With PBE, we obtain for Pb substituting for Ga in In3GaAs4 [P-43m] (1 in 4) (remark: doubtful) a substitution energy E_sub of 1.11 eV.
Calculations on rutile vanadium(IV) oxide with PBE yield a magnetic moment per atom of 0.33 μ_B/atom.
Calculations on an I_Te center (next to 1 Bi and 2 Sb) in a sheet of Bi2Sb2SeTe5 (doped with 20% iodine) with PBEsol (remark: doubtful) yield a work function φ of 4.49 eV.
With r²SCAN+D3(BJ), we obtain for Sc4CN3 [Pm-3m] a heat of formation of -1.77 eV atom⁻¹.
Calculations on tin(IV) selenide [Fd-3m] with PET-MAD-S 1.6 (machine-learned potential) yield a volume of 27.0 Å³/atom. As measured, SnSe2 (P-3m1) has a volume of 25.64 Å³/atom (diffraction).
With PBEsol, we obtain for SnSi11 [Pmm2] a volume of 21.1 Å³/atom.
Calculations on Ni2GaAs [Pmn21] with PET-OMat-S (machine-learned potential) (remark: without LO-TO splitting) yield a top zone-centre optical mode of 269 1/cm.
With PBE+D3(BJ), we obtain for zinc-blende cadmium(II) oxide a volume of 16.7 Å³/atom. In experiments on CdO (Fm-3m), the volume is 12.94 Å³/atom (diffraction).
Calculations on a neutral V_C center in Nb3CN2 [Amm2] (30-atom supercell, elemental reference states) with r2SCAN yield a ΔE_f of 1.68 eV.
Calculations on a sheet of cadmium(II) chloride [R-3m] (1-layer-thick film) with r²SCAN+D4 yield a conduction band minimum below the vacuum level of 3.69 eV.
Calculations on a Ta_Au center in body-centered cubic gold (1/32 substitution) with PBEsol yield a substitution energy E_sub of 0.08 eV.
Calculations on ZnCd2Hg3S3Te3 [Cm] with r2SCAN yield an avg. distance from Cd to its 4 NNs of 2.720 angstrom and an avg. distance from Zn to its 4 NNs of 2.544 angstrom.
Calculations on a Ge_Bi center in CuAu-type NaBi (1/16 substitution) with PBEsol (remark: doubtful) yield a substitution energy E_sub of 0.74 eV.
With PBE, we obtain for AlBP2 [P3m1] an a-axis lattice constant of 3.519 angstrom, a c-axis lattice parameter of 6.015 angstrom, a calculated density of 2.568 g/cm³, an average distance from each atom to its closest neighbor of 2.093 angstrom and a mean nearest-neighbor distance d_NN(P) of 2.056 angstrom.
With HSE06@PBE, we obtain for AlBN2 [Pm] a calculated maximum gap around the Fermi energy of 2.694 eV and a calculated occupied-unoccupied gap of 2.694 eV.
Calculations on the (010) surface of Sc3In2GaN6 [C2/m] (9.6 Å film) with PET-OMat-S (machine-learned potential) yield a γ_surf of 1.73 J m⁻².